How well do first-principles methods describe Ba2ErCl7 (P21/c)?

Volume
- calculated, r2SCAN+rVV10: 27.26 Å³/atom
- expt.: 27.70 Å³/atom (300 K, diffraction)